hydroxylated m-ZrO2(-111) slab carrying 4.5 bridging OH per nm², Mo(CO)6 adsorbed, surface cell area 1.33 nm²
functional: transition-state theory on optB88-vdW//r2SCAN+rVV10
remark: not checked against measurements
Arrhenius activation energy of molecular desorption (250 °C): 0.62 eV
log10 of the rate constant of molecular desorption in s⁻¹ (150 °C): 9.7
log10 of the rate constant of molecular desorption in s⁻¹ (250 °C): 11.1
log10 of the rate constant of molecular desorption in s⁻¹ (350 °C): 12.0
log10 of the rate constant of molecular desorption in s⁻¹ (450 °C): 12.7

(101) face of alpha-cristobalite SiO2 carrying 4.9 hydroxyls per square nanometre as single silanols, C atom (in a molecule with no bond to the surface; bonded to 2 H and 2 C; C-C 1.53 Å) of intact adsorbed BuPO3H2, surface concentration Γ = 0.61 nm⁻²
functional: PBEsol ΔSCF on r2SCAN+rVV10 geometries
remark: its lab check passed, but had no case like this
core-level C 1s binding energy (from the vacuum level of the adsorbate-free surface, calibrated to one measured line): 290.68 eV

OH-terminated amorphous TiO2 (4.1 OH nm⁻²), reaction Ru(tmm)(CO)3 → Ru(tmm)(CO)2* + CO (Ru(tmm)(CO)3 = tricarbonyl(trimethylenemethane)ruthenium) at a full inhibitor layer of acetylacetone (enol) (bound by Hacac + OH* → C5H7O2* + H2O; 2.0 per nm²), less one molecule per cell,, surface cell area 1.46 nm²
functional: ωB97M-V//r2SCAN+rVV10
remark: not checked against measurements; from a constrained structure, not a true saddle; one patch of a glass that a learned potential made
transition-state energy (relative to the separated reactants): 1.12 eV
activation barrier (from the adsorbed state): 1.97 eV

wurtzite AlN (P63mc), O on N's site next to a vacancy of N, charge -1, spin 1/2, about Cs symmetry, nucleus: Al with 4 N at 1.88 to 1.91 Å, 3.44 Å from the atom with the most spin, mean of 2 alike
functional: HSE06
remark: the sign means little, as η is near 1
quadrupole coupling eQVzz/h of ²⁷Al: -2.81 MHz
field-gradient asymmetry η: 0.94

In-Ga-Zn oxide (amorphous, 1:2:1 metal atomic ratio), In atom (neighbours O at 2.07, 2.09, 2.11, 2.15 and 2.34 Å; nearest metal Ga at 3.10 Å; 6.45 Å from the defect) at an O vacancy holding one H (charge 0; as H on metal; the missing O was bonded to 1 In and 2 Ga; nearest metals Ga at 1.9 Å, Ga at 1.9 Å, Zn at 3.0 Å, Ga at 3.1 Å and Ga at 3.2 Å)
functional: HSE06 on r2SCAN geometries
remark: not checked against measurements; a learned potential made the glass; this method's Ga and In couplings were 30 to 70% too small in two measured radicals; the isotropic part lacks core polarization; this form is never the stable one in HSE06
isotropic ¹¹⁵In hyperfine coupling: 205 MHz
principal ¹¹⁵In hyperfine value (smallest in size): 188 MHz
principal ¹¹⁵In hyperfine value (middle in size): 190 MHz
principal ¹¹⁵In hyperfine value (largest in size): 238 MHz

Sn(NMe2)4 adsorbed on β-Si3N4(0001) with 6.0 F and 6.0 NH per nm², associative (non-dissociative) adsorption at 0.67 nm⁻²
functional: r2SCAN+rVV10
remark: not checked against measurements
adsorption energy (negative if bound): -0.70 eV

clean Si0.25Ge0.75(001)-(2×1) strained to Si (−3.0%), reaction PH3(g) → PH2* + H* (dissociative adsorption) at the two atoms of one dimer (bare Si and bare Si), 2.36 nm² supercell
functional: transition-state theory on r2SCAN+rVV10
remark: this method missed its lab check on barriers; one random arrangement of the alloy
log10 of the rate constant of crossing the barrier in s⁻¹ (from the adsorbed state, 300 °C): 6.9
log10 of the rate constant of crossing the barrier in s⁻¹ (from the adsorbed state, 400 °C): 7.7
log10 of the rate constant of crossing the barrier in s⁻¹ (from the adsorbed state, 500 °C): 8.3

gas-phase reaction Rh(EtCp)(cod) + H2 → RhH(cod) + EtCpH, cod: 1,5-cyclooctadiene
functional: r2SCAN-D4//PBE0-D3(BJ)
remark: not checked against measurements
reaction enthalpy at 298 K: 208.5 kJ/mol

bare (110) face of NiAl, surface Ni atom (bonded to 6 Al and 4 Ni, and to Ta of the adsorbate; 0.1 Å below the adsorbate-free surface's top heavy atom) beside intact adsorbed TaF5, surface concentration Γ = 1.08 nm⁻²
functional: PBEsol ΔSCF on r2SCAN+rVV10 geometries
remark: its lab check passed, but had no case like this
core-level Ni 2p3/2 binding energy (from the Fermi level, calibrated to one measured line): 853.30 eV
core-level Ni 2p3/2 binding-energy shift (relative to the substrate's own line): 0.43 eV

an N dangling bond (backed by three Ga) near the interface of SiO2 on GaN(1-100), 0.7 Å into the GaN from interface 2, total charge 0, reaction: N• + H2 → N-H + H
functional: HSE06
remark: one path at one site in one model; not checked against measurements
energy of the initial state relative to the neutral dangling bond alone and H2 in the gas: 0.00 eV
energy of the transition state relative to the neutral dangling bond alone and H2 in the gas: 0.22 eV
energy of the final state relative to the neutral dangling bond alone and H2 in the gas: -0.46 eV
reaction energy from separated reactants to separated products: -0.47 eV

amorphous InGaZnO4 quenched at 270 K/ps, O atom (neighbours Ga at 1.85 Å (which has 5 O), Zn at 1.99 Å (3 O), In at 2.10 Å (6 O); 2.76 Å from the defect) at an O vacancy holding one H (charge +1; as H on metal; the missing O was bonded to 2 In and 2 Zn; nearest metals Zn at 1.8 Å, Zn at 1.8 Å, In at 2.6 Å, In at 2.7 Å and Ga at 2.8 Å)
functional: r2SCAN
remark: not checked against measurements; a learned potential made the glass; without the cell's charged background, about 0.2 eV higher per unit of positive charge; with the core hole its sign may differ
initial-state O 1s binding-energy shift (relative to its element's mean in the defect-free film): -0.16 eV
initial-state O 1s binding-energy shift (relative to the same atom without the defect): 0.35 eV

polar orthorhombic (Pca21) ZrO2 with Er on 6.25% of the cation sites and compensating vacancies on 1.56% of the O sites, (001) film at 0% biaxial strain, one quasi-random Zr30Er2O63 cell, single domain, axis 1 the long one and 3 along the polarization as counted from fluorite
functional: PBEsol
remark: not checked against measurements
elastic constant C11: 348 GPa
elastic constant C22: 363 GPa
elastic constant C33: 359 GPa
elastic constant C23: 125 GPa
elastic constant C13: 114 GPa
elastic constant C12: 144 GPa

clean (110) surface of tungsten, reaction Hf(MeCp)2Me(OMe) → C14H19HfO* + H* (by C-H scission; Hf(MeCp)2Me(OMe) = methoxo(methyl)bis(methylcyclopentadienyl)hafnium) at a full inhibitor layer of pyridine (bound by pyridine → C5H4N* + ½ H2; 4.7 per nm²), less one molecule per cell,, at a gas pressure of 10 Pa, in a 1.48 nm² simulation cell
functional: transition-state theory on rev-vdW-DF2//r2SCAN+rVV10
remark: not checked against measurements; a product has no bond to the surface, and might desorb; assumes that the H is carried off; the reference layer relaxed to a lower form; with estimated vibrations
log10 of the net rate per site in s⁻¹, ignoring competing reactions (150 °C): -10.8
log10 of the net rate per site in s⁻¹, ignoring competing reactions (250 °C): -9.6
log10 of the net rate per site in s⁻¹, ignoring competing reactions (350 °C): -8.7

gaseous GaMe2(NSi2H6)⁻, doublet, anion of: (disilylamido)dimethylgallium
functional: ωB97X-D3(BJ)
zero-point energy: 3.468 eV

tetragonal (P42/nmc) Hf0.5Zr0.5O2 with Al on 6.25% of the cation sites, Ga on 6.25% of the cation sites and compensating vacancies on 3.12% of the O sites, stress-free, one quasi-random Hf14Zr14Al2Ga2O62 cell
functional: HSE06 on r2SCAN+rVV10 geometries
remark: not checked against measurements; the tetragonal cell is distorted, and is tetragonal only on average
calculated band gap (counting any defect levels): 5.52 eV

bcc calcium metal
functional: r2SCAN + Boltzmann transport
remark: the lattice has imaginary phonons at 295 K in one or more functionals
phonon-limited resistivity at 673 K: 19.0 μΩ cm

clean α-Al2O3(0001), Si atom (bonded to 2 C and 2 N) of intact adsorbed SiMe2(NMe2)2, surface concentration Γ = 0.73 nm⁻²
functional: r2SCAN ΔSCF on r2SCAN+rVV10 geometries
remark: not checked against measurements; at best metastable, as a reacted form is lower
core-level Si 2p3/2 binding-energy shift (relative to Si bonded to 2 N and 2 C in gaseous SiMe2(NMe2)2): 1.52 eV
initial-state part of the Si 2p3/2 shift (relative to Si bonded to 2 N and 2 C in gaseous SiMe2(NMe2)2): 2.46 eV
final-state (screening) part of the Si 2p3/2 shift (relative to Si bonded to 2 N and 2 C in gaseous SiMe2(NMe2)2): -0.94 eV

O(2×2)/Ru(0001) surface with hcp-site O at 1/4 ML coverage, C atom (in C2H6Al; bonded to 3 H and Al, and to Ru of the surface) of reacted AlMe3 (split into C2H6Al (on O and Ru) and CH3 (on Ru)), surface concentration Γ = 0.99 nm⁻²
functional: PBEsol ΔSCF on r2SCAN+rVV10 geometries
remark: its lab check passed, but had no case like this; other products may be lower
core-level C 1s binding energy (from the Fermi level, calibrated to one measured line): 283.43 eV

magnesium- and tantalum-codoped wurtzite AlN, with 16.7% and 8.33% of cation sites occupied, respectively, fully relaxed, single Al36Mg8Ta4N48 SQS
functional: r2SCAN+rVV10
mean Born effective charge of Al (perpendicular to c): 2.59 e
mean Born effective charge of Al (along c): 2.72 e
mean Born effective charge of Mg (perpendicular to c): 1.82 e
mean Born effective charge of Mg (along c): 2.03 e
mean Born effective charge of Ta (perpendicular to c): 3.66 e
mean Born effective charge of Ta (along c): 4.24 e

TaB (Cmcm)
functional: rev-vdW-DF2
volume: 11.3 Å³ per atom
experimental value: volume 11.21 Å³/atom (diffraction)

monoclinic gallia, Cl–Be defect pair (Cl_O–Be_Ga), charge 0, at a 4-fold site of Ga and a 3-fold site of O, Cs symmetry, local vibrational mode: the highest of 2
functional: r2SCAN
share of the mode's kinetic energy (on the defect's Be): 0.65
share of the mode's kinetic energy (on an O 1.59 Å from the defect's Be, the higher in share of 2 such): 0.13
share of the mode's kinetic energy (on an O 1.59 Å from the defect's Be, the lower in share of 2 such): 0.13

gas-phase reaction SbMe2(OEt) → SbMe2 + OEt
functional: a collision-limit estimate on ωB97M(2)//PBE0-D3(BJ)
remark: not checked against measurements
log10 of an upper bound on the high-pressure rate constant in s⁻¹ (200 °C): -13.4
log10 of an upper bound on the high-pressure rate constant in s⁻¹ (300 °C): -7.7
log10 of an upper bound on the high-pressure rate constant in s⁻¹ (400 °C): -3.7

single gas-phase pair of neutral H and Na atoms, lowest electronic state found, relative to the separated-atom limit
functional: scalar-relativistic r2SCAN
remark: not checked against measurements
interaction energy (0.6 Å apart): 21.10 eV
interaction energy (0.7 Å apart): 14.33 eV
interaction energy (0.8 Å apart): 9.870 eV
interaction energy (0.9 Å apart): 6.601 eV
interaction energy (1 Å apart): 4.125 eV
interaction energy (1.1 Å apart): 2.263 eV

gas-phase dissociation GaH2(OiPr)⁻ → GaH(OiPr)⁻ + H
functional: ωB97M-V//ωB97X-D3(BJ)
remark: not checked against measurements
dissociation energy at 0 K: 2.00 eV